First-principles data

## Co$_{4}$Cu (space group Immm)
DFT-LDA results
lattice constant a: 2.429 Å
b lattice parameter: 3.448 Å
cell length c: 12.15 Å
theoretical density: 9.765 g/cc
average nearest-neighbor distance ⟨d$_{NN}$⟩: 2.391 Å
shortest interatomic contact: 2.382 Å

## Cd$_{5}$HgS$_{3}$Te$_{3}$ (space group P3m1), $\mathrm{As_{Te}}$ (site 2 of 3), 1 out of 9
r2SCAN meta-GGA results
lattice constant a: 4.365 Å
cell length c: 21.69 Å
average distance from the dopant site to its 4 nearest neighbors: 2.577 Å
ΔV$_{atom}$/V$_{atom}$: -1.505 %

## 4H-Ge (space group P6$_{3}$/mmc), $\mathrm{Ga_{Ge}}$ (site 2 of 2), with 12.5% gallium
r2SCAN meta-GGA results
lattice constant a: 3.990 Å
cell length c: 13.29 Å
average distance from the dopant site to its 4 nearest neighbors: 2.472 Å
ΔV$_{atom}$/V$_{atom}$: 0.454 %

## TeSe$_{5}$ (space group P1)
DFT (PBE) results
remark: doubtful
lattice constant a: 4.460 Å

## InGaN2 (space group P3m1), Fe substituting for Ga (site 2 of 3), 1 in 9
DFT (PBE) results
lattice constant a: 3.401 Å
cell length c: 16.67 Å
average distance from the dopant site to its 4 nearest neighbors: 2.025 Å
ΔV$_{atom}$/V$_{atom}$: 0.113 %

## HfCr2 (space group P63/mmc)
r2SCAN meta-GGA results
lattice constant a: 5.019 Å
cell length c: 8.056 Å
measured: a = 5.067, c = 8.237 Å (C14)

## rhombohedral Al$_{4}$C$_{3}$ (space group R$\bar{3}$m), $\mathrm{N_{C}}$ (5-fold site), 1 out of 12
DFT (PBE) results
lattice constant a: 3.348 Å
cell length c: 24.97 Å
average distance from the dopant site to its 5 nearest neighbors: 2.058 Å
ΔV$_{atom}$/V$_{atom}$: -0.912 %

## C (space group Fd$\bar{3}$m)
DFT (PBEsol) results
lattice constant a: 3.551 Å
theoretical density: 3.563 g/cc
average nearest-neighbor distance ⟨d$_{NN}$⟩: 1.538 Å
average distance between C and its 4 nearest neighbours: 1.538 Å
measured: a = 3.57 Å (diamond), density 3.52 g/cm³ (diamond, natural)

## In$_{4}$P$_{3}$As (space group R3m)
DFT (PBE) results
lattice constant a: 4.245 Å
cell length c: 41.58 Å

## RuAl$_{2}$ (space group I4/mmm)
r2SCAN meta-GGA results
lattice constant a: 3.123 Å
cell length c: 8.433 Å
theoretical density: 6.262 g/cc
average nearest-neighbor distance ⟨d$_{NN}$⟩: 2.584 Å
shortest interatomic contact: 2.584 Å
measured: RuAl2 (Fddd): density 6.206 g/cm³ (X-ray)

## LaY$_{2}$AlO$_{6}$ (space group R3), $\mathrm{Bi_{Y}}$ (site 1 of 2), 1 out of 6
r2SCAN meta-GGA results
lattice constant a: 5.675 Å
cell length c: 14.67 Å
average distance from the dopant site to its 6 nearest neighbors: 2.371 Å
ΔV$_{atom}$/V$_{atom}$: 0.691 %

## hcp Ca
DFT (PBEsol) results
lattice constant a: 3.841 Å
cell length c: 6.377 Å
theoretical density: 1.633 g/cc
average nearest-neighbor distance ⟨d$_{NN}$⟩: 3.841 Å
average distance between Ca and its 12 nearest neighbours: 3.862 Å
measured: a = 3.98, c = 6.52 Å (hcp, above 450 C); Ca (fcc, Fm-3m): density 1.54 g/cm³ (293 K, macroscopic)

## Ac$_{2}$O$_{2}$BrCl (space group P4mm), $\mathrm{S_{Cl}}$, 1 out of 4
r2SCAN meta-GGA results
lattice constant a: 4.272 Å
cell length c: 7.476 Å
average distance from the dopant site to its 18 nearest neighbors: 3.638 Å
ΔV$_{atom}$/V$_{atom}$: 0.691 %

## ZnInAlS$_{4}$ (space group R3m), $\mathrm{Sn_{In}}$, 1 out of 4
DFT (PBE) results
lattice constant a: 3.966 Å
cell length c: 32.53 Å
average distance from the dopant site to its 6 nearest neighbors: 2.739 Å
ΔV$_{atom}$/V$_{atom}$: 0.763 %

## Al2CS (space group R3m), As substituting for C, under -2% of biaxial strain in the (0001) plane (on the ordered crystal's own axes), 1 in 7
DFT (PBE) results
lattice constant a: 3.386 Å
cell length c: 18.62 Å
average distance from the dopant site to its 4 nearest neighbors: 2.361 Å
ΔV$_{atom}$/V$_{atom}$: 1.257 %

## MgCdZn$_{2}$Se$_{4}$ (space group P3m1)
DFT (PBEsol) results
lattice constant a: 4.108 Å
cell length c: 13.55 Å
theoretical density: 4.892 g/cc
average nearest-neighbor distance ⟨d$_{NN}$⟩: 2.485 Å
average distance between Se and its 4 nearest neighbours: 2.526 Å

## SnGeSe2 (space group Pmc21)
rev-vdW-DF2 results
lattice constant a: 4.025 Å
b lattice parameter: 4.465 Å
cell length c: 11.32 Å
theoretical density: 5.703 g/cc
average nearest-neighbor distance ⟨d$_{NN}$⟩: 2.634 Å
average spacing between adjacent layers: 5.659 Å

## ZrSi5N8 (space group I-4)
DFT-LDA results
lattice constant a: 6.658 Å
cell length c: 6.550 Å

## Zn6S4SeTe (space group P3m1)
DFT (PBEsol) results
lattice constant a: 3.899 Å
cell length c: 19.17 Å

## Pb$_{2}$ZrTiO$_{6}$ (space group Pmm2)
DFT (PBEsol) results
lattice constant a: 4.007 Å
b lattice parameter: 7.932 Å
cell length c: 4.274 Å

## AlIn$_{3}$Ga$_{2}$Te$_{4}$S$_{4}$ (space group Pm)
r2SCAN meta-GGA results
lattice constant a: 6.874 Å
b lattice parameter: 4.076 Å
cell length c: 13.56 Å

## Mg$_{2}$CdZn$_{3}$O$_{6}$ (space group P3m1)
DFT (PBE) results
lattice constant a: 3.094 Å
cell length c: 15.26 Å

## InGa$_{5}$As$_{6}$ (space group Pm), $\mathrm{Sn_{As}}$ (site 3 of 6), with 16.7% tin
DFT (PBEsol) results
lattice constant a: 7.109 Å
b lattice parameter: 4.009 Å
cell length c: 10.26 Å
average distance from the dopant site to its 4 nearest neighbors: 2.685 Å
ΔV$_{atom}$/V$_{atom}$: 3.559 %

## Sc$_{2}$InGa$_{3}$N$_{6}$ (space group Pm), $\mathrm{Sn_{Ga}}$ (site 3 of 3), 1 out of 6
DFT (PBEsol) results
lattice constant a: 5.433 Å
b lattice parameter: 3.142 Å
cell length c: 7.682 Å
average distance from the dopant site to its 6 nearest neighbors: 2.220 Å
ΔV$_{atom}$/V$_{atom}$: 3.432 %

## orthorhombic Cu$_{3}$AsS$_{4}$, $\mathrm{Cl_{S}}$ (site 2 of 3), 1 out of 16
DFT (PBE) results
lattice constant a: 7.447 Å
b lattice parameter: 6.619 Å
cell length c: 6.205 Å
average distance from the dopant site to its 4 nearest neighbors: 2.544 Å
ΔV$_{atom}$/V$_{atom}$: 1.411 %

## Ba$_{2}$FeNbO$_{6}$ (space group P4/mmm)
r2SCAN meta-GGA results
remark: not the ground state
lattice constant a: 4.032 Å
cell length c: 8.270 Å

## rocksalt ZnO, $\mathrm{F_{O}}$, 1 out of 16
DFT (PBE) results
lattice constant a: 4.362 Å
average distance from the dopant site to its 6 nearest neighbors: 2.282 Å
ΔV$_{atom}$/V$_{atom}$: 2.327 %

## MoSiC$_{2}$ (space group R3m), $\mathrm{Ta_{Mo}}$, with 14.3% tantalum
DFT (PBE) results
lattice constant a: 3.131 Å
cell length c: 16.72 Å
average distance from the dopant site to its 4 nearest neighbors: 2.119 Å
ΔV$_{atom}$/V$_{atom}$: 0.764 %

## NbCoPb (space group Imm2), Fe substituting for Co, under +3% of biaxial strain in the (110) plane, 12.5% Fe
DFT (PBEsol) results
lattice constant a: 4.108 Å
b lattice parameter: 4.353 Å
cell length c: 6.157 Å
average distance from the dopant site to its 8 nearest neighbors: 2.614 Å
ΔV$_{atom}$/V$_{atom}$: 0.046 %

## Co$_{2}$PtPdSi$_{2}$ (space group P$\bar{4}$m2), $\mathrm{Au_{Pd}}$, 1 out of 4
DFT (PBE) results
lattice constant a: 3.914 Å
cell length c: 5.471 Å
average distance from the dopant site to its 10 nearest neighbors: 2.671 Å
ΔV$_{atom}$/V$_{atom}$: 0.774 %

## Zr$_{2}$CN (space group R$\bar{3}$m), $\mathrm{P_{N}}$, 1 out of 7
DFT (PBEsol) results
lattice constant a: 3.300 Å
cell length c: 16.19 Å
average distance from the dopant site to its 6 nearest neighbors: 2.464 Å
ΔV$_{atom}$/V$_{atom}$: 3.458 %

## TiPd$_{2}$Te$_{4}$Se$_{2}$ (space group P3m1)
PBE+D3(BJ) results
lattice constant a: 3.848 Å
cell length c: 16.14 Å
theoretical density: 7.456 g/cc
average nearest-neighbor distance ⟨d$_{NN}$⟩: 2.652 Å
average spacing between adjacent layers: 16.14 Å